DFT results

Compound & Space group & Method & Remark & Result & observed \\
\hline
R3m NiS(02-21) on F-43m CdS(110) & - & r2SCAN+rVV10 & this method failed a lab check: work of separation & work of separation W$_{sep}$ 0.744 J m⁻² & - \\
NiSi$_{2}$(110)/CdGeAs$_{2}$(100) stack & - & r2SCAN+rVV10 & this method failed a lab check: work of separation & work of separation W$_{sep}$ 1.40 J m⁻² & - \\
interface between Ni(111) and Li$_{2}$O(110) & - & r2SCAN+rVV10 with HSE06 band edges & - & electron barrier height 3.61 eV & - \\
MoTe$_{2}$ monolayer in contact with Nb(110) & - & r2SCAN+rVV10 & - & unrelaxed separation energy per unit area 1.53 J m⁻²; interlayer distance 2.61 Å; contact work function 4.67 eV; shift of the vacuum level caused by the 2D overlayer -0.408 eV & - \\
MgS$_{1-x}$Se$_{x}$ (x = 0.4375)/ZnS$_{1-x}$Se$_{x}$ (x = 0.5625) heterojunction (substrate: ZnSe(001)) & - & HSE06 + SOC & - & ΔE$_{c}$ (ZnS$_{0.4375}$Se$_{0.5625}$ relative to MgS$_{0.5625}$Se$_{0.4375}$) -0.423 eV; ΔE$_{v}$ (MgS$_{0.5625}$Se$_{0.4375}$ relative to ZnS$_{0.4375}$Se$_{0.5625}$) -0.868 eV; theoretical band gap E$_{g}$ of MgS$_{0.5625}$Se$_{0.4375}$ 3.84 eV; theoretical band gap E$_{g}$ of ZnS$_{0.4375}$Se$_{0.5625}$ 2.55 eV & - \\
Sc4In2O9 & P-3c1 & G0W0 from r2SCAN, before the exciton & - & one-shot GW bandgap before subtracting the exciton binding energy 5.85 eV & - \\
Sr$_{2}$NBr(10$\bar{1}$4)/SrTiO$_{3}$(110) stack & - & r2SCAN+rVV10 & - & work of separation W$_{sep}$ 0.680 J m⁻²; closest atomic contact across the interface 2.47 Å; interface dipole potential step ΔV -0.778 eV & - \\
GaSb(110)/trigonal SiO$_{2}$(10$\bar{1}$0) stack, fit 3 & - & r2SCAN+rVV10 & - & closest atomic contact across the interface 1.84 Å & - \\
tetradymite-type Sb2Te2Se & R-3m & r2SCAN+D4 & - & mean atomic volume 31 Å^3/atom & volume 30.32 Å³/atom (302 K, diffraction) \\
Cd-doped Al at 600 K & - & r²SCAN & - & ΔG$_{seg}$ (bulk → GB) -0.363 eV; solute segregation energy at the strongest trapping site -0.544 eV; solute misfit volume 7.15 Å3 & - \\
Ca2 O8 Pt3 & R$\bar{3}$m & a fit to the RPA's screening (on r2SCAN's bands) & - & range-separation parameter 1.38 Å⁻¹ & - \\
rhombohedral InSe(0001)/BAs(111)B stack & - & r2SCAN+rVV10 & - & work of separation W$_{sep}$ 0.234 J m⁻²; closest atomic contact across the interface 3.63 Å & - \\